{"compound": "MgO with the sodium chloride structure", "system": "(111) film at 0% biaxial strain, space group Fm-3m, pseudocubic axes a ≤ b ≤ c", "method": "LDA", "remark": "not checked against measurements", "cell parameter a [Å]": 4.162, "lattice constant b [Å]": 4.162, "c-axis length [Å]": 4.162, "V per formula unit [Å3]": 18.02}
{"compound": "ε-TiH2", "space_group": "I4/mmm, No. 139", "method": "PBEsol", "a-axis lattice constant [Å]": 3.169, "c-axis length [Å]": 4.160, "experimental value": "a = 3.2, c = 4.27 Å (80 K)"}
{"compound": "rocksalt-structured Al0.83Sc0.17N with substitutional Lu at a cation fraction of 12.5%", "system": "stress-free, one quasi-random Al34Sc8Lu6N48 cell", "method": "LDA", "remark": "not checked against measurements", "unit-cell parameter a [Å]": 4.200}
{"compound": "Pd2Al3", "space_group": "P-3m1", "system": "D513 structure", "method": "r²SCAN", "a-axis lattice constant [Å]": 4.214, "c-axis length [Å]": 5.160, "experimental value": "a = 4.216, c = 5.166 Å (hexagonal, X-ray diffraction)"}
{"compound": "La-doped wurtzite AlN (16.7% of cations replaced), dopants in full columns along [0001]", "system": "stress-free, Al40La8N48 cell", "method": "LDA", "remark": "not checked against measurements", "unit-cell parameter a [Å]": 3.221, "unit-cell parameter c [Å]": 5.147}
{"compound": "rock-salt GaN co-doped with 16.7 at.% Zn and 8.33 at.% Nb (cation basis)", "system": "stress-free, one quasi-random Ga36Zn8Nb4N48 cell", "method": "LDA", "remark": "not checked against measurements", "unit-cell parameter a [Å]": 4.229}
{"compound": "polar orthorhombic (Pca21) ZrO2 with Ge on 3.12% of the cation sites and uncompensated vacancies on 3.12% of the O sites", "system": "stress-free, one quasi-random Zr31GeO62 cell", "method": "PBEsol", "remark": "not checked against measurements", "unit-cell parameter a [Å]": 5.263, "b [Å]": 5.045, "unit-cell parameter c [Å]": 5.080}
{"compound": "rutile TiO2 with 1 Mg for Ti and 2 interstitial H in 16 formula units", "system": "lowest arrangement found, stress-free, space group P-1, the ideal rutile cell's axes a ≤ b", "method": "r²SCAN+rVV10", "remark": "not checked against measurements; the rutile cell can't hold a distortion that may lower it", "cell parameter a [Å]": 4.547, "lattice constant b [Å]": 4.672, "c-axis length [Å]": 2.956, "V per formula unit [Å3]": 31.40, "maximum absolute deviation of the lattice angles α, β, γ from 90° [deg]": 0.5}
{"compound": "wurtzite GaN with Mg on 8.33% of the cation sites and Ge on 8.33% of the cation sites", "system": "stress-free, one quasi-random Ga40Mg4Ge4N48 cell", "method": "r²SCAN+rVV10", "remark": "not checked against measurements", "unit-cell parameter a [Å]": 3.186, "unit-cell parameter c [Å]": 5.183}
{"compound": "wurtzite Al0.75Sc0.25N with Ga on 16.7% of the cation sites", "system": "(0001) film at +3% biaxial strain, one quasi-random Al28Sc12Ga8N48 cell", "method": "r²SCAN", "remark": "not checked against measurements", "unit-cell parameter a [Å]": 3.328, "unit-cell parameter c [Å]": 4.909}
{"compound": "vacancy-compensated Ca-doped zinc-blende GaN (6.25% of cation sites substituted, 2.08% of N sites vacant)", "system": "stress-free, one quasi-random Ga45Ca3N47 cell", "method": "r²SCAN+rVV10", "remark": "not checked against measurements", "unit-cell parameter a [Å]": 4.532}
{"compound": "TiO2 (anatase, 8 f.u.) with B on 1 of the Ti sites and F on 1 of the O sites", "system": "lowest arrangement found, stress-free, space group P1, the ideal anatase cell's axes a ≤ b", "method": "LDA", "remark": "not checked against measurements", "cell parameter a [Å]": 3.743, "lattice constant b [Å]": 3.757, "c-axis length [Å]": 9.357, "V per formula unit [Å3]": 32.87, "maximum absolute deviation of the lattice angles α, β, γ from 90° [deg]": 1.6}